DFT results

With rVV10, we obtain for a sheet of CuI in P-3m1 (3 layers) an electron affinity of 3.40 eV. In experiments on CuI (F-43m), the electron affinity is 3 eV. Calculations on a neutral H interstitial in La2Pt4AuSn3 in P-4m2 (30-atom cell) with WC yield a density of states within about 0.4 eV of the Fermi energy of 0.566 states/eV per atom. Calculations on vanadium substituting for W (site 2 of 2) in TaW<sub>3</sub>Mo<sub>4</sub> in Pmmm (1 in 12) with rev-vdW-DF2 yield a density of states within about 0.4 eV of the Fermi energy of 0.484 states/eV per atom. With r2SCAN meta-GGA, we obtain for In2GaN3 in P-4m2 a lattice parameter along the a axis of 3.403 angstrom and a c-axis lattice parameter of 14.60 angstrom. With HSE06 hybrid DFT, we obtain for the α-PbO2-type stannic oxide (110) surface (11.0 Å film) a calculated lowest direct bandgap of 2.903 eV. When SnO2 (Pbcn) is measured, the band gap is 3.74 eV (film, optical transmission). With DFT (PBEsol), we obtain for the C49 titanium disilicide (110) surface (17.0 Å film) a vacuum work function of 3.41 eV. As measured, TiSi2 (Fddd) has a work function of 4.1 eV. With DFT (PBEsol), we obtain for S substituting for Se (SSe) (site 1 of 3) in a sheet of gallium(II) selenide (1 in 18) an electron affinity of 3.65 eV. Calculations on LiCu<sub>3</sub>Cl<sub>4</sub> in I-42m with PET-OMAD-S (machine-learned potential) yield a Hill-averaged shear modulus G<sub>H</sub> of 9.34 GPa, an E<sub>VRH</sub> of 26.28 GPa, an elastic stiffness constant C<sub>11</sub> of 53.99 GPa, an elastic stiffness constant C<sub>12</sub> of 43.67 GPa, an elastic stiffness constant C<sub>13</sub> of 43.88 GPa and an elastic stiffness constant C<sub>33</sub> of 54.46 GPa. Calculations on the Sc<sub>2</sub>Ti<sub>2</sub>Sn<sub>2</sub>N (001) surface in I4/mmm (7.4 Å film) with DFT (PBEsol) yield a density of states within about 0.2 eV of the Fermi energy of 0.766 states/eV per atom. Calculations on the BaMgAg (100) surface in I4/mmm (11.8 Å film) with r2SCAN meta-GGA yield an average distance from each atom to its closest neighbor of 3.057 angstrom, a film thickness measured between the outermost atomic centers of 9.559 angstrom and a minimum nearest-neighbour distance of 2.774 angstrom. With r2SCAN meta-GGA, we obtain for I substituting for S (IS) (site 6 of 7) in Ta<sub>3</sub>WS<sub>7</sub>Se in Cm (1 in 21) (remark: doubtful: it includes the strain energy of another functional's geometry) a substitution energy of 0.62 eV. Calculations on neutral vanadium on the Ga site in VCuGa<sub>2</sub> in P4/mmm (32-atom cell) with HISS yield a density of states within about 0.4 eV of the Fermi energy of 0.237 states/eV per atom. With r2SCAN meta-GGA, we obtain for Cd substituting for Ga in ScRu2Ga2 in P4/mbm (1 in 12) a density of states within about 0.4 eV of the Fermi energy of 0.387 states/eV per atom. Calculations on the KGeO<sub>6</sub>I (11-20) surface in P312 (10.1 Å film) with TM yield an ionization energy of 6.56 eV. Calculations on neutral Se on the Sn site (SeSn) (3-fold site) in Sn<sub>2</sub>Ge<sub>2</sub>SeTe<sub>3</sub> in R3m (32-atom cell, from the pure elements) with DFT-LDA (remark: doubtful: it includes the strain energy of another functional's geometry) yield a formation enthalpy of 1.66 eV. Calculations on the CaCuO<sub>2</sub> (110) surface in Cmmm (8.1 Å film) with HISS (remark: doubtful: it includes the strain energy of another functional's geometry) yield a surface energy of 1.40 J m⁻². Calculations on the MgHgSe<sub>2</sub> (110) surface in I-42d (8.5 Å film) with TASK yield an electron affinity of 3.61 eV. Calculations on ScSn<sub>3</sub> in P6<sub>3</sub>/mmc with PET-MAD-S 1.6 (machine-learned potential) yield an atomic volume of 24.3 Å³ per atom. With r2SCAN meta-GGA, we obtain for Cu substituting for Au (CuAu) in HfAuIn in Cmcm (1 in 10) a substitution energy of 0.91 eV. Calculations on the (100) surface of NaBGeO4 in I-4 (12.1 Å film) with vdW-DF-cx (remark: doubtful: it includes the strain energy of another functional's geometry) yield a surface energy of 1.45 J m⁻². Calculations on Cu<sub>2</sub>SiS<sub>3</sub> in Cmc2<sub>1</sub> with HSE06 hybrid DFT yield an atomic volume of 17.8 Å³ per atom. With DFT (PBEsol), we obtain for the (100) surface of CsPb2Cl5 in Immm (10.8 Å film) a surface energy of 0.21 J m⁻². Calculations on ScHfP2 in I41/amd with DFT (PBEsol) yield an elastic stiffness constant C<sub>33</sub> of 307.9 GPa, an elastic stiffness constant C<sub>44</sub> of 54.35 GPa, a Poisson's ratio from the Hill-averaged bulk and shear moduli of 0.241, a longitudinal acoustic velocity (polycrystalline average) of 5.946 km s⁻¹, a transverse sound velocity v<sub>t</sub> of the polycrystalline aggregate of 3.472 km s⁻¹ and a Debye temperature Θ<sub>D</sub> from the average sound velocity of 440.5 K. With DFT (PBEsol), we obtain for a neutral vacant Sc site (VSc) in Sc<sub>2</sub>IrCu in P4/mmm (32-atom cell, from the pure elements) a formation enthalpy of 3.26 eV. Calculations on Gd<sub>2</sub>CoAl<sub>4</sub>Ge<sub>2</sub> in I4/mmm with HSE06 hybrid DFT (remark: doubtful: it includes the strain energy of another functional's geometry) yield a formation enthalpy of -0.64 eV per atom. With r2SCAN meta-GGA, we obtain for the MgSc<sub>5</sub>Ni<sub>4</sub> (110) surface in P4/mmm (6.7 Å film) a surface energy of 1.35 J m⁻². With PET-MAD-S 1.6 (machine-learned potential), we obtain for Sr substituting for La in LaYBi in I4/mmm (1 in 10) a substitution energy of 0.61 eV. With HISS, we obtain for Sc<sub>2</sub>GaAlN<sub>4</sub> in C2/m a calculated lowest direct bandgap of 3.446 eV and a m<sub>h</sub>* (harmonic average over directions) of 0.648 m0. With DFT (PBEsol), we obtain for O substituting for C (OC) (site 2 of 3) in Ti<sub>6</sub>C<sub>5</sub>F in C2/m (1 in 20) a substitution energy of -3.59 eV. Calculations on a (100) film of CaAuZn3 (about 8 Å thick) with HSE06 hybrid DFT (remark: doubtful) yield a density of states within about 0.2 eV of the Fermi energy of 0.373 states/eV per atom. With rev-vdW-DF2, we obtain for Cd substituting for In (CdIn) in La<sub>3</sub>Rh<sub>2</sub>In<sub>3</sub> in P31m (1 in 9) (remark: doubtful: it includes the strain energy of another functional's geometry) a substitution energy of 0.25 eV. Calculations on a neutral Au-on-Mg antisite in MgAuIn in P-62m (27-atom cell) with DFT (PBEsol) yield a density of states within about 0.4 eV of the Fermi energy of 0.308 states/eV per atom.